cadmium diphosphide (Pna2$_{1}$, orthorhombic) was studied in r2SCAN, where its phononic thermal conductivity κ$_{ph}$ parallel to the crystallographic a axis at room temperature from the BTE at the r2SCAN level equals 8.90 W/(m K), its b-axis lattice thermal conductivity at room temperature from the Boltzmann transport equation with r2SCAN equals 8.75 W/(m K), its c-axis lattice thermal conductivity at room temperature from the Boltzmann transport equation with r2SCAN equals 10.04 W/(m K), its phonon mean-free-path at a normalised accumulated thermal conductivity of 0.5 at room temperature (Peierls–Boltzmann equation, r²SCAN) equals 337.7 nm, its mean κ$_{lat}$ at room temperature with no phonon–isotope scattering (r2SCAN phonon BTE) equals 9.41 W/(m K) and its Γ$_{4ph}$/Γ$_{total}$ of heat-carrying phonons at room temperature (r2SCAN, BTE) equals 8.8 %. As measured, CdP2 (P43212) has a thermal conductivity of 15 W/(m K) (single crystal, 300 K). gallium metaphosphate (Cc, monoclinic) was studied in r2SCAN, where its d$_{h}$ equals 1.7 pC/N, its maximum shear-mode piezoelectric charge coefficient equals 2.3 pC/N and its largest squared coupling factor of the thickness-shear mode equals 0.4 %. Within G₀W₀@r2SCAN (with r2SCAN's spin-orbit coupling added), Sr4Se3S (Pm-3m) is found to have a calculated G0W0+SOC direct band gap of 3.99 eV and a calculated minimum direct gap minus fundamental gap from G0W0 with spin-orbit coupling of 0.00 eV. SnCdCs$_{2}$Te$_{4}$ (I-42m, tetragonal) was studied in r2SCAN, where its phononic thermal conductivity κ$_{ph}$ parallel to the crystallographic a axis at room temperature from the BTE at the r2SCAN level equals 0.50 W/(m K), its b-axis lattice thermal conductivity at room temperature from the Boltzmann transport equation with r2SCAN equals 0.50 W/(m K), its c-axis lattice thermal conductivity at room temperature from the Boltzmann transport equation with r2SCAN equals 1.24 W/(m K), its phonon mean-free-path at a normalised accumulated thermal conductivity of 0.5 at room temperature (Peierls–Boltzmann equation, r²SCAN) equals 11.3 nm, its mean κ$_{lat}$ at room temperature with no phonon–isotope scattering (r2SCAN phonon BTE) equals 0.75 W/(m K) and its Γ$_{4ph}$/Γ$_{total}$ of heat-carrying phonons at room temperature (r2SCAN, BTE) equals 11.6 %. CuCrO2 (P63/mmc) was studied in r2SCAN+U, where its atomic volume equals 10.9 Å^3/atom. When it is measured, the volume is 10.92 Å³/atom (diffraction). Within r2SCAN, the (10-14) facet of MgLa$_{2}$GeO$_{6}$ (R-3, rhombohedral) is found to have an E$_{surf}$ of 1.22 J m-2. InNaSi$_{2}$O$_{6}$ (C2/c, monoclinic) (temperature: 300, mass of: Na, mass: 6.9) was studied in Boltzmann equation in r2SCAN, with Na's mass set to 6.9, where its share of κ$_{lat}$ due to interband phonon tunnelling at room temperature (r2SCAN, Boltzmann equation, mass substitution on one element) equals 7.49 %, its relative weight of four-phonon processes in the scattering of heat-conducting phonons at room temperature after changing the mass of one atomic species (r2SCAN Boltzmann transport) equals 10.4 %, its phonon mean free path at 50% cumulative lattice thermal conductivity at room temperature (BTE, r2SCAN, one element's mass changed) equals 35.0 nm, its a-axis lattice thermal conductivity κ$_{lat}$ at room temperature with mass substitution on one element (r2SCAN, phonon BTE) equals 5.63 W/(m K), its b-axis lattice thermal conductivity at room temperature (BTE, r2SCAN) with the atomic mass of one element changed equals 5.06 W/(m K) and its lattice thermal conductivity along the c axis at room temperature (BTE, r2SCAN, one element's mass modified) equals 8.66 W/(m K). Within HSE06, NbLiN$_{2}$ (Pnma, orthorhombic) is found to have a maximum directional lattice thermal conductivity κ$_{lat}$ at room temperature (BTE with HSE06 force constants) of 13.18 W/(m K). Ru$_{2}$Sc$_{3}$Li (P-3m1, trigonal) was studied in r2SCAN, where its shear modulus of elasticity equals 42 GPa and its modulus of elasticity equals 112 GPa. Within r2SCAN, Ca3Al2O6 (I4/mmm) is found to have a r2SCAN Boltzmann-transport lattice thermal conductivity κ$_{l}$ along the best-conducting direction at 600 K of 4.84 W/(m K). Within Boltzmann equation in r2SCAN, with O's mass set to 100, Hf$_{6}$ON (R-3, rhombohedral) (temperature: 300, mass of: O, mass: 100.0) is found to have a mean fractional linewidth ⟨Γ/ω⟩ at room temperature from the phonon BTE (r2SCAN, one element assigned a different mass) of 0.30 %, a share of κ$_{lat}$ due to interband phonon tunnelling at room temperature (r2SCAN, Boltzmann equation, mass substitution on one element) of 1.00 %, a relative weight of four-phonon processes in the scattering of heat-conducting phonons at room temperature after changing the mass of one atomic species (r2SCAN Boltzmann transport) of 5.0 % and a phonon mean free path at 50% cumulative lattice thermal conductivity at room temperature (BTE, r2SCAN, one element's mass changed) of 33.9 nm. Within HSEsol, Pb7GeO16 (Immm) is found to have an atomic volume of 12.9 Å^3/atom.